Simulation summary

PET-OMat-S (machine-learned potential) predicts that P substituting for Ge (next to 1 Pb and 3 Si) in PbSiGe2 in R3m, rhombohedral (on 1 of 14 sublattice sites) has a substitution energy of 0.42 eV.

GGA-PBE gives a 211 MAX phase AlNb2C(10-10) slab (thickness t = 10.8 Å) a density of states within about 0.2 eV of the Fermi level of 0.601 states/eV per atom.

GGA-PBE gives a GaIn5As6(010) slab in Cm, monoclinic (thickness t = 19.4 Å) an electron affinity of 4.53 eV.

GGA-PBE predicts that NaGe2N3 in Cmc2_1, orthorhombic has a lattice constant a of 9.961 Å, a lattice constant b of 5.850 Å and a lattice constant c of 5.190 Å. As measured, NaGe2N3 (Cmc21) has a = 9.866, b = 5.783, c = 5.122 Å (powder, time-of-flight neutron diffraction, on the paper's own axes).

SCAN predicts that SnGeSe2 in Cmc2_1, orthorhombic (remark: doubtful: it includes the strain energy of another functional's geometry) has a formation energy of -0.24 eV per atom.

GGA-PBEsol predicts that the (010) surface of ZrTiC2 in Pmmn (9.1 Å film) (remark: doubtful: it includes the strain energy of another functional's geometry) has a surface energy of 1.77 J/m².

GGA-PBE predicts that a neutral As antisite on the Sb site (site 1 of 3) in Al8P3As2Sb3 in P3m1, trigonal (48-atom supercell) has a calculated gap between filled and empty levels of 0.112 eV.

PET-OMat-S (machine-learned potential) predicts that a neutral Li interstitial in YSeH in P-6m2 (24-atom cell, from the pure elements) has a formation energy of 0.20 eV.

MACE-MPA-0 (machine-learned potential) predicts that Rb2TeBrCl5 in I4mm, tetragonal (remark: doubtful: the cell and its end members may not have kept one structure) has an energy of mixing from Rb2TeCl6 and Rb2TeBr6 in the Fm-3m structure of 1.826 meV/atom.

GGA-PBE gives a PdRb2C2(11-20) slab in P-3m1, trigonal (thickness t = 5.5 Å) a calculated band gap of 0.83 eV. As measured, PdRb2C2 (P-3m1) has an optical gap of 2.77 eV (at the absorption edge's inflection point, at an unstated temperature, by diffuse reflectance, on a powder).

GGA-PBEsol predicts that a neutral N vacancy in Ni3N in P6322 (24-atom cell) has a density of states within about 0.4 eV of the Fermi level of 1.000 states/eV per atom.

r2SCAN+rVV10 predicts that a neutral Ni monovacancy in Al3NiCo2 in P-3m1, trigonal (36-atom cell, chemical potentials of the pure elements) (remark: doubtful: it includes the strain energy of another functional's geometry) has a formation energy of 2.13 eV.

LDA predicts that CdI2-type MgI2 in P-3m1, trigonal has a volume of 32.1 Å³ per atom. In the lab, it shows a volume of 34.18 Å³/atom (150 K, diffraction).

RPBE gives FePbGeTaO6 in F-43m, cubic (remark: doubtful: it includes the strain energy of another functional's geometry) an energy of mixing from FePb2TaO6 and FeGe2TaO6 in the Fm-3m structure of 35.79 meV/atom.

GGA-PBEsol predicts that Pb3Cd2Te5 in C2/m has a lattice constant a of 14.64 Å, a lattice constant b of 4.441 Å, a lattice constant c of 10.81 Å and a β of the conventional cell of 118.9 °.

MEAM (force field) gives a W(111) slab in Im-3m, cubic (thickness t = 12.9 Å) a surface energy of 4.01 J/m². Measurements on W (bcc, Im-3m) find a mean surface energy of 2.8 J/m².

PET-OMAD-S+D3(BJ) (machine-learned potential) gives the (010) surface of CdZnSe2 in Cm (4.1 Å film) a surface energy of 0.50 J/m².

HSE06@PBE gives the (110) surface of SnPtSe4 in Imma (10.9 Å film) a calculated smallest direct gap of 0.937 eV.

GGA-PBEsol predicts that Mg6TeSeO12 in R-3 has a bulk modulus of 135 GPa.

GGA-PBE gives the (001) surface of SrZrO3 in Pnma (5.8 Å film) an electron affinity of 1.37 eV.

r²SCAN predicts that the (010) surface of YSc2N3 in C2/m (14.8 Å film) has an ionization potential of 2.89 eV.

GGA-PBE predicts that the (11-20) surface of Hf4C3N in R-3m (8.1 Å film) has a work function of 3.55 eV.

PET-OMat-S+D3(BJ) (machine-learned potential) predicts that CaMoO4 in I41/a has a shear modulus (Hill average) of 35.17 GPa, a Young's modulus (Hill average) of 92.02 GPa, an elastic constant C11 of 138.0 GPa, an elastic constant C12 of 65.10 GPa, an elastic constant C13 of 48.75 GPa and an elastic constant C33 of 122.8 GPa. In the lab, CaMoO4 (I41/a) shows a shear modulus of 39.9 GPa (powellite, single crystal, 298 K, isotropic average), a Young's modulus of 103 GPa, a C11 of 144 GPa (single crystal, 293 K), a C12 of 66.4 GPa (single crystal), a C13 of 46.6 GPa (tetragonal, single crystal, 298 K) and a C33 of 126 GPa (single crystal, 293 K).

MACE-MPA-0 (machine-learned potential) gives a D019 AlTi3(0001) slab (thickness t = 11.5 Å) a surface energy of 1.75 J/m².

GGA-PBEsol predicts that a neutral S vacancy (site 7 of 12) in Ca4Hf3ZrS12 in Pm (40-atom cell) has a largest shift of a host atom of 0.355 Å.

PBEsol+D3(BJ) gives a wurtzite InSb(10-10) slab (thickness t = 8.1 Å) an electron affinity of 3.82 eV. Experiment gives InSb (phase not stated) an electron affinity of 4.59 eV (77 K).

HSE06@PBE predicts that a neutral Ga antisite on the Al site in GaAlN2 in P3m1, trigonal (36-atom supercell) has a calculated widest gap near the Fermi level of 3.936 eV and a calculated gap between filled and empty levels of 3.936 eV.

GGA-PBE predicts that Sc4O3Se2S in C2 has a formation energy of -2.37 eV per atom.

GGA-PBEsol gives Zn substituting for Ga (site 2 of 3) in Ga7AlPt4 in P-43m, cubic (on 1 of 28 sublattice sites) (remark: doubtful) a density of states within about 0.4 eV of the Fermi level of 0.346 states/eV per atom.

PBE+D4 gives a Sb2BiBrI2(100) slab in P2_1, monoclinic (thickness t = 8.7 Å) an electron affinity of 4.18 eV.

GGA-PBEsol predicts that a 2D sheet of In2TeS has a mean distance to the nearest neighbour of 2.607 Å, a height between the outermost atoms of 3.916 Å, a lattice constant a of 5.890 Å, a lattice constant b of 8.122 Å, a mean distance from S to its 3 nearest neighbours of 2.545 Å and a mean distance from Te to its 3 nearest neighbours of 2.855 Å.

PBE0@PBE gives a neutral Te monovacancy (site 5 of 6) in a sheet of Bi3SbTe6 (20-atom supercell) (remark: doubtful) an electron affinity of 3.87 eV.